Task: estimate the revTPSS result for InAlP2 in P-4m2.
Answer: cell volume per atom 23.1 A^3/atom

Q: What does r2SCAN+D4 give for Cd3N2 in C2/m?
A: The calculated VBM–CBM gap is 0.00 eV.

Task: estimate the PBEsol result for GaAlN2 in R3m (+0.5% uniaxial strain along [11-20]).
Answer: calculated VBM–CBM gap 2.64 eV

Task: estimate the RPA@r2SCAN result for HfAl2Si in I-4m2.
Answer: formation energy per atom -0.33 eV per atom

Q: What does HSE06+BSE give for Mg2C3 in C2/m (+1.2% uniaxial strain along [001])?
A: The electron–hole binding energy of the lowest direct excitonic state is 0.278 eV, the lowest optically allowed excitonic transition energy is 2.659 eV and the n(589 nm) with excitonic effects is 2.875.

Task: estimate the optB88-vdW result for CaAg2Ge2 in I4/mmm.
Answer: electronic density of states near the Fermi level (within about 0.2 eV) 0.295 states/eV per atom

Q: What does OFR2 give for Ti2SnN in R3m?
A: The electronic density of states near the Fermi level (within about 0.2 eV) is 0.590 states/eV per atom and the mean carrier speed at the Fermi energy is 3.719 10⁵ m/s.

Task: estimate the PET-MAD-S 1.6 (machine-learned potential) result for PbFCl-type LaSF.
Answer: lattice thermal conductivity at 300 K, averaged over x, y and z 5.012 W m⁻¹ K⁻¹, basal-plane (⊥ c) lattice thermal conductivity at T = 300 K 5.318 W m⁻¹ K⁻¹, c-axis κ_lat at 300 K 4.400 W m⁻¹ K⁻¹ and lattice thermal conductivity (κxx + κyy + κzz)/3 at 300 K with one isotope per element 5.019 W m⁻¹ K⁻¹

Task: estimate the LDA result for Sr4GeSe5 in I4.
Answer: cell volume per atom 27.8 A^3/atom

Task: estimate the r2SCAN result for Tl2HSeBr in P21/m.
Answer: lowest optical-branch frequency at the BZ center (negative for an imaginary mode) 20.63 cm^-1, mean high-frequency relative permittivity 6.021 and n_avg (long-wavelength limit, mean over directions) 2.454

Task: estimate the PBEsol result for CaMnRhAs2 in F222 (remark: doubtful: it relaxed to a cell whose proportions differ from the given one's by over 8%).
Answer: calculated VBM–CBM gap 0.00 eV

Q: What does r2SCAN give for FePd in Fddd?
A: The magnetization M is 1.76 μB per atom.
In experiments on FePd (alloy, Fm-3m), the saturation moment per atom is 1.685 μB (magnetic induction).

Task: estimate the PBEsol result for CuCoZnGa in F-43m.
Answer: cell volume per atom 12.0 A^3/atom

Task: estimate the r2SCAN+rVV10 result for Cu3Ir4Ge2 in P-3m1 (on the lattice of Cu3Co4Ge2).
Answer: electronic density of states near the Fermi level (within about 0.2 eV) 0.440 states/eV per atom

Task: estimate the SevenNet-l3i5 (machine-learned potential) result for PdIn2 in Fm-3m.
Answer: formation energy per atom -0.42 eV per atom

Q: What does HSE06 give for ScYN2 in Pmmm?
A: The calculated minimum direct band gap is 1.009 eV.